Computed values

Calculations on LiIO3 [Pna21] with r2SCAN yield an electronic contribution to the dielectric constant of 3.17, an ionic part of the relative permittivity of 3.30, a refractive index n of 1.78, a linear birefringence of 0.132, a reflectance in the transparent region below the gap of 0.079 and an electronic polarizability of 7.14 Å³ per formula unit. When LiIO3 (P63) is measured, the electronic permittivity is 3.06 (along c, measured optical dielectric tensor) and the refractive index is 1.86 (single crystal). When LiIO3 (α, P63) is measured, the size of the birefringence is 0.1406 (single crystal, at 1060 nm).
Calculations on Be3Al2Si6O18 beryl with HSE06 yield an electronic contribution to the dielectric constant of 2.39, a refractive index n of 1.55, a linear birefringence of 0.003, a reflectance in the transparent region below the gap of 0.046 and an electronic polarizability of 25.6 Å³ per formula unit. Experimentally, it has a refractive index of 1.58 (beryl, single crystal, natural gem) and a size of the birefringence of 0.003 (at 589 nm, optically negative, refractometer).
With HSE06, we obtain for orthorhombic Sr2SiO4 [No. 70] an electronic contribution to the dielectric constant of 2.81, a refractive index n of 1.68, a linear birefringence of 0.005, a reflectance in the transparent region below the gap of 0.064 and an electronic polarizability of 9.49 Å³ per formula unit. Measurements on Sr2SiO4 (phase not stated) find a refractive index of 1.732 (at 589 nm, middle principal value).
Calculations on NiP2TeO8 [P-1] with r2SCAN+U and HSE06 yield an electronic contribution to the dielectric constant of 3.08, an ionic part of the relative permittivity of 5.08, a refractive index n of 1.76, a linear birefringence of 0.128, a reflectance in the transparent region below the gap of 0.075 and an electronic polarizability of 15.7 Å³ per formula unit.